{"formula": "Ag3TeSe4", "sg": "Pm-3m", "case": "C2/m order with 50% unlike pairs", "xc": "DFT-r2SCAN", "volume [Å³ per atom]": 22.0}
{"formula": "tetragonal Mn1 Na2 Se4 Sn1", "sg": "I-4, No. 82", "case": "-2.4% uniaxial strain along [001]", "xc": "PET-OMat-S (machine-learned potential)", "remark": "doubtful: it relaxed to a cell whose proportions differ from the given one's by over 8%", "volume [Å³ per atom]": 29.9}
{"formula": "monoclinic Cd8 Mg2 S6 Se3 Te1", "sg": "Pm, No. 6", "case": "at 2 GPa", "xc": "DFT-PBEsol", "volume [Å³ per atom]": 25.3}
{"formula": "monoclinic Cu1 Ga1 Se4 Si1", "sg": "C2, No. 5", "xc": "PET-OMat-S (machine-learned potential)", "volume [Å³ per atom]": 24.0}
{"formula": "tetragonal Br5 Cs2 Ni1", "sg": "P4/mmm, No. 123", "xc": "LDA+U", "volume [Å³ per atom]": 31.7}
{"formula": "monoclinic Ag2 Cu1 In4", "sg": "C2/m, No. 12", "xc": "DFT-PBEsol", "volume [Å³ per atom]": 20.5}
{"formula": "orthorhombic B3 Ca2 N6 Na1 Sr2", "sg": "Fmmm, No. 69", "xc": "DFT-HSE06", "volume [Å³ per atom]": 14.3}
{"formula": "rock-salt GaTe", "sg": "Fm-3m", "case": "-0.5% uniaxial strain along [110]", "lab value": "unstrained GaTe (C2/m): volume 29.94 Å³/atom (diffraction)", "xc": "DFT-PBEsol", "volume [Å³ per atom]": 24.3}
{"formula": "monoclinic K1 O1 Tl1", "sg": "C2/m, No. 12", "case": "+0.8% uniaxial strain along [100]", "lab value": "unstrained K1 O1 Tl1 (C2/m): volume 23.41 Å³/atom (diffraction)", "xc": "N12", "volume [Å³ per atom]": 23.9}
{"formula": "Zr2PtNiSi4", "sg": "Cmc21", "xc": "PET-MAD-S 1.6 (machine-learned potential)", "volume [Å³ per atom]": 15.8}
{"formula": "TiNb2AlC2", "sg": "P63/mmc", "xc": "SOGGA", "volume [Å³ per atom]": 12.7}
{"formula": "tetragonal Cd2 Cu1 Sc1 Te4", "sg": "I-42m, No. 121", "xc": "DFT-HSE06", "volume [Å³ per atom]": 33.0}